| Crystal | Symmetry | System | Method | Remark | Result | lab value |
|---|---|---|---|---|---|---|
| CrFeCo2P2 | P-62m | - | DFT-PBEsol | - | density of states N(E) averaged over approximately EF ± 0.4 eV 0.879 states/eV per atom; spin polarization around the Fermi energy -16.32 %; maximum local spin moment 1.862 μB | - |
| indium gallium phosphide In₄GaP₅ | R3m | - | WC | - | hole effective mass mh* harmonically averaged over directions 0.144 m_e | - |
| Pb₃HgSTe₃ | P3m1 | - | DFT-r2SCAN | doubtful: it includes the strain energy of another functional's geometry | formation energy -0.28 eV per atom | - |
| Pb₂Hg₂S₃Se | P3m1 | pressure: 3 GPa | DFT-PBEsol | - | theoretical minimum direct energy gap 0.293 eV | - |
| bismuth indium nitride Bi₂InN₃ | Immm | - | DFT-PBEsol | - | crystal density 10.43 g/cm^3; nearest-neighbor distance averaged over all atoms 2.383 Å; lattice parameter along the a axis 3.463 Å; b lattice parameter 5.024 Å; cell length c 10.53 Å; average distance from the Bi site to its 6 nearest neighbors 2.533 Å | - |
| Hf₃Zr₄C₂N₅ | I4mm | ε_biax = +1.6% in the (001) plane | DFT-PBE | - | density of states N(E) averaged over approximately EF ± 0.4 eV 0.266 states/eV per atom | - |
| nickel tin selenide NiSnSe | P2₁3 | - | DFT-PBE | - | lattice parameter along the a axis 6.110 Å; crystal density 7.466 g/cm^3; nearest-neighbor distance averaged over all atoms 2.500 Å; shortest Ni–neighbor distance in the first coordination shell 2.442 Å; longest Ni–neighbour distance in the first coordination sphere 2.614 Å | - |
| manganese sulfate (MnSO₄) | F-43m | pressure: 1.5 GPa | DFT-r2SCAN | - | lattice parameter along the a axis 7.945 Å; crystal density 2.000 g/cm^3; nearest-neighbor distance averaged over all atoms 1.547 Å; average distance from the Mn site to its 4 nearest neighbors 1.980 Å | MnSO4 (α, Cmcm) at ambient pressure: density = 3.47 g/cm³ (X-ray density, from lattice constants) |
| potassium silver gallium fluoride K₂AgGaF₆ | Fm-3m | - | DFT-PBEsol | doubtful | nearest-neighbor distance averaged over all atoms 2.187 Å; average distance from the Ga site to its 6 nearest neighbors 1.923 Å | - |
| NiFe | Pm-3m | - | DFT (LDA) | - | density of states N(E) averaged over approximately EF ± 0.2 eV 1.568 states/eV per atom; average Fermi velocity 2.348 10⁵ m/s; spin polarization around the Fermi energy -83.50 %; maximum local spin moment 2.520 μB | Fe0.5Ni0.5 (alloy, Fm-3m): ordered moment = 2.54 μB (single crystal, for Fe, 300 K, disordered, neutron scattering) |
| calcium digermanide (CaGe₂) | Cmmm | - | PBE+D3 | - | density of states N(E) averaged over approximately EF ± 0.2 eV 0.402 states/eV per atom | - |
| SnGe₄SeTe₄ | Cm | +2% biaxial strain in (010), no Poisson relaxation | DFT-PBE | - | theoretical minimum direct energy gap 0.601 eV | - |
| CuPt-ordered InGaP₂ | - | +0.5% uniaxial deformation along [0001] | GLLB-SC | - | hole effective mass mh* harmonically averaged over directions 0.218 m_e | - |
| Ge₃SiO₈ | C2/m | [100] axis strained by +2.25%, remaining dimensions unchanged | rigid-ion Morse (force field) | - | elastic strain energy 6.067 meV/atom; uniaxial stress σ (positive in tension) 9.136 GPa | - |
| MoSTe | R3m | - | rVV10 | doubtful: it includes the strain energy of another functional's geometry | formation energy -0.31 eV per atom | - |
| wurtzite beryllium telluride | P6₃mc | - | AM05 | - | theoretical minimum direct energy gap 2.789 eV | BeTe (F-43m): smallest direct gap = 4.1 eV (298 K) |
| MgCdZn2S4 | P3m1 | -0.5% biaxial strain in the (0001) plane | DFT-PBEsol | without LO-TO splitting | ω_max(Γ) 384 cm-1 | - |
| SnSi₄C₃Ge₂ | P3m1 | - | MACE-MPA-0 (machine-learned potential) | - | cell volume per atom 14.9 Å³ per atom | - |
| cadmium zinc sulfide CdZnS₂ | P3m1 | - | DFT-PBEsol | - | C13 46.75 GPa; C33 127.1 GPa; C44 19.83 GPa; ν (Hill average) 0.345; polycrystalline P-wave velocity 4.631 km s⁻¹; S-wave velocity of the polycrystalline material 2.250 km s⁻¹ | - |
| NaCl-type yttrium antimonide | - | pressure: 4 GPa | PET-OMAD-S (machine-learned potential) | - | cell volume per atom 27.0 Å³ per atom | YSb (Fm-3m) at ambient pressure: volume = 29.28 Å³/atom (diffraction) |
| Heusler MnCo2Si | Fm-3m | - | DFT-PBE | - | density of states N(E) averaged over approximately EF ± 0.2 eV 0.307 states/eV per atom; average Fermi velocity 5.146 10⁵ m/s; spin polarization around the Fermi energy 99.80 %; maximum local spin moment 2.973 μB | ordered moment = 3.6 μB (L21, for Mn) |
| Zr₂Ge₂TeO | P4mm | pressure: 2.5 GPa | DFT-PBE | - | lattice parameter along the a axis 3.512 Å; cell length c 8.985 Å; crystal density 7.061 g/cm^3; nearest-neighbor distance averaged over all atoms 2.619 Å; shortest Zr–neighbor distance in the first coordination shell 2.521 Å; longest Zr–neighbour distance in the first coordination sphere 2.893 Å | - |
| HfNCl | R-3m | - | PBE+D3(BJ) | - | cell volume per atom 16.8 Å³ per atom | - |
| zirconium tantalum carbide ZrTa₅C₆ | P-3m1 | - | DFT-PBE | doubtful: it includes the strain energy of another functional's geometry | formation energy -0.72 eV per atom | - |
| demicheleite-(Cl) (bismuth sulfochloride) | - | -4.5% uniaxial deformation along [010] | PBE+D3(BJ) | - | lattice parameter along the a axis 7.824 Å; b lattice parameter 3.808 Å; cell length c 9.999 Å; crystal density 6.165 g/cm^3; nearest-neighbor distance averaged over all atoms 2.742 Å; shortest Bi–neighbor distance in the first coordination shell 2.650 Å | BiSCl (Pnma): a = 7.7, b = 4, c = 9.87 Å (diffraction, on the paper's own axes); unstrained BiSCl (Pnma): density = 6.04 g/cm³ (298 K, X-ray) |
| WGeSi | Cmcm | +1.6% uniaxial deformation along [100] | DFT (LDA) | - | elastic strain energy 4.691 meV/atom; uniaxial stress σ (positive in tension) 6.708 GPa | - |
| molybdenum zirconium nitride MoZrN₂ | P4/mmm | - | revPBE | - | density of states N(E) averaged over approximately EF ± 0.2 eV 0.667 states/eV per atom; average Fermi velocity 4.977 10⁵ m/s | - |
| lithium tantalum niobium oxide Li₂TaNbO₆ | R-3 | pressure: 2 GPa | DFT-PBE | - | ΔV/V0 -1.358 % | - |
| HZO (HfZrO₄) | P2₁/c | - | rev-vdW-DF2 | - | theoretical VBM–CBM gap 3.59 eV | - |
| cesium iron sulfide CsFeS₂ | Immm | - | DFT-PBE | doubtful: it relaxed to a cell whose proportions differ from the given one's by over 8% | hole effective mass mh* harmonically averaged over directions 1.890 m_e; maximum local spin moment 2.687 μB | - |
| CuAsF₄ | Cmmm | pressure: 9 GPa | CHGNet 0.3.0 (machine-learned potential) | doubtful: it relaxed to a cell whose proportions differ from the given one's by over 8% | cell volume per atom 12.4 Å³ per atom | - |
| platinum palladium telluride PtPdTe₄ | P2₁/c | -2.4% uniaxial deformation along [001] | DFT-HSE06 | - | theoretical VBM–CBM gap 0.00 eV | - |